According to DFT (r2SCAN), Sr2ZrRuO6 [I4/m] (on the lattice of Sr2HfZrO6) has an average DOS within approximately ±0.2 eV of the Fermi level of 0.275 states/eV per atom, a spin polarisation in the vicinity of the Fermi level of -100 % and a max. atomic spin moment m_s of 1.471 Bohr magnetons. As measured, MgTiO3 (R-3) has a bulk modulus of 161 GPa (single crystal, high-pressure single-crystal X-ray diffraction). According to WC, cubic perovskite magnesium metatitanate has a K_0 of 195 GPa. According to PET-OMat-S (machine-learned potential), AgCu2Al [F-43m] has a volume per atom of 14 Å^3/atom. Experimentally, ZrIr2 (Fd-3m) has a volume of 16.61 Å³/atom (diffraction). At the DFT-PBEsol level, C15 ZrIr2 shows a volume per atom of 17 Å^3/atom. According to MACE-MPA-0 (machine-learned potential), HfTa2C2Si [P-3m1] (at 2.5 GPa) has a volume per atom of 13 Å^3/atom. According to PET-OMAD-S (machine-learned potential), Mo3Sb2 [R-3m, rhombohedral] (under 9 GPa) has a volume per atom of 18 Å^3/atom. At the DFT-PBE level, Al3P2As [P3m1, trigonal] shows a direction-averaged hole mass m_h (harmonic mean) of 0.309 m0, a G_H of 44.57 GPa, a Young's modulus (Voigt–Reuss–Hill average) of 112.1 GPa, an elastic constant C11 of 145.0 GPa and an elastic constant C12 of 47.87 GPa. At the SevenNet-l3i5 (machine-learned potential) level, HfZr2SiO8 [P2/m] shows a volume per atom of 12 Å^3/atom. In experiments on unstrained ZrTiO4 (zirconium titanate, Zr/Ti disordered, Pbcn), the highest zone-centre phonon is 790 cm⁻¹ (powder, Raman spectroscopy). According to DFT-PBE, zirconium titanate [I-4m2, tetragonal] (+1.6% biaxial (001) strain at constant perpendicular cell length) (remark: without LO-TO splitting) has a highest-frequency Γ mode without LO–TO splitting of 590 cm^-1. According to SevenNet-0 (machine-learned potential), Fe6Cd2CN [P4/mmm, tetragonal] has a softest optical mode frequency at q = 0 (negative if unstable) of 81.96 cm^-1. According to rev-vdW-DF2, SnSi7C4Ge4 [P3m1, trigonal] has a volume per atom of 16 Å^3/atom. According to MACE-MPA-0 (machine-learned potential), Mg2CdZnO4 [Pm, monoclinic] ((001)-plane biaxial strain: +1.6%) has a volume per atom of 14 Å^3/atom. At the PET-MAD-S 1.6 (machine-learned potential) level, Ga4Br7 [R-3m, rhombohedral] ((0001)-plane biaxial strain: +1.5%) shows an energy relative to the unstrained structure of 1.505 meV/atom and an average in-plane stress (tensile positive) of 0.468 GPa. At the DFT (LDA) level, B6N5P [P-62m] shows a calculated energy gap of 1.0 eV. According to HSE06@PBE, GaBP2 [P3m1] (-1.6% biaxial strain in the (0001) plane) has a calculated lowest direct band-gap energy E_dir of 2.001 eV. At the HSEsol level, CaAlSiH [P3m1] shows a calculated energy gap of 0.8 eV. At the SCAN level, PtNiSi2 [Pmn2_1, orthorhombic] shows a calculated energy gap of 0.0 eV. According to DFT-PBE, Ga2PAs [Cm, monoclinic] has a volume per atom of 22 Å^3/atom. At the rev-vdW-DF2 level, TaSbBr [R3m, rhombohedral] (under 1 GPa) shows a volume per atom of 23 Å^3/atom. At the DFT-PBEsol level, Zr4Ni3P8 [P-4m2, tetragonal] (remark: doubtful: it includes the strain energy of another functional's geometry) shows a formation energy from the elements of -1.1 eV per atom. In the lab, unstrained CsPbBr2Cl (phase not stated) shows a band gap of 2.57 eV (polycrystal). According to GW (G0W0 from PBE), CsPbBr2Cl [P4/mmm, tetragonal] (+2% biaxial (110) strain at constant perpendicular cell length) has a calculated energy gap of 2.5 eV. At the PET-OMat-S (machine-learned potential) level, HgZnTe2 [P-4m2, tetragonal] shows a volume per atom of 33 Å^3/atom. According to DFT (r2SCAN), K5Fe3O6 [I-42d] has a magnetic moment per atom of 0.2 Bohr magnetons per atom. At the DFT (LDA) level, Mn2Al2PbSi [P4mm, tetragonal] (ferromagnetic order) shows an average DOS within approximately ±0.4 eV of the Fermi level of 0.732 states/eV per atom, a spin polarisation in the vicinity of the Fermi level of -45.57 % and a max. atomic spin moment m_s of 1.388 Bohr magnetons.